r²SCAN predicts that SrCrAlO4 (C2, #5) has a highest spin magnetic moment among all atomic sites of 2.820 Bohr magnetons.

RPBE+U predicts that a free-standing 2D crystal of NiO8Cl2 has a highest spin magnetic moment among all atomic sites of 1.840 Bohr magnetons.

optB88-vdW predicts that TiGaCl6 (R3, #146) has a highest spin magnetic moment among all atomic sites of 0.723 Bohr magnetons.

r²SCAN gives Li2VOF5 (P31, #144) a highest spin magnetic moment among all atomic sites of 0.000 Bohr magnetons.

LDA gives a free-standing 2D crystal of Zr2MoTiSe8 a highest spin magnetic moment among all atomic sites of 0.015 Bohr magnetons.

r²SCAN predicts that beta-Fe2PO5 (uniaxial [110] strain of +1%) has a highest spin magnetic moment among all atomic sites of 3.902 Bohr magnetons, an energy relative to the unstrained structure of 0.648 meV per atom and a uniaxial stress (+ tensile, − compressive) of 1.991 GPa. When unstrained Fe2PO5 (Pnma) is measured, the ordered moment is 4.22 μB (for Fe, the larger of two iron sites, at 12.1 K).

PBE+U predicts that AgCrSSe (R3m, #160) has a highest spin magnetic moment among all atomic sites of 3.130 Bohr magnetons.

r²SCAN predicts that Sr3CoSi2O8 (C2/c, #15) has a highest spin magnetic moment among all atomic sites of 2.720 Bohr magnetons.